compound  space group  system  functional  volume per atom [A^3/atom]  lab value
TiNbCo2Cu  P42/mnm  -  r2SCAN  13.4  -
CrV2MoN4  P-3m1  -  PBEsol  8.6  -
cubic Al5CuSe8  F-43m  -  r2SCAN  20.9  -
tetragonal Al6PdCa  P4/mmm  -  PBEsol  19.1  -
YVSe4  I41/a  -  r2SCAN  25.2  -
beta-InSe  P63/mmc  -  LDA  28.4  -
tetragonal Cu3HfZr2  P4/mmm  -  r2SCAN+rVV10  16.9  -
tetragonal SnZn3Co4  I4/mmm  -  PBEsol  12.1  -
monoclinic SrBaGeAs2  P21  under biaxial strain of -0.75% in the (001) plane  PBEsol  28.4  -
Rh2CoIn  I4/mmm  -  PBEsol  14.3  -
trigonal GaB5P6  P3m1  under biaxial strain of -3% in the (10-10) plane  r2SCAN  12.2  -
α-GaAgO2  -  -  r2SCAN+D3(BJ)  11.9  GaAgO2 (Pna21): volume 13.59 Å³/atom (293 K, diffraction)
tetragonal Ga6AuCa  P4/mmm  under biaxial strain of +1.5% in the (001) plane  r2SCAN  19.8  -
tetragonal SrZrO3  I4/mcm  at 3 GPa  r2SCAN  13.7  SrZrO3 (Pnma) at ambient pressure: volume 13.79 Å³/atom (diffraction)
monoclinic W3TaC2N2  Cm  -1.6% uniaxial strain parallel to [001]  r2SCAN  10.4  -
rhombohedral In8NAs4Sb3  R3m  -  PET-OMat-S (machine-learned potential)  30.4  -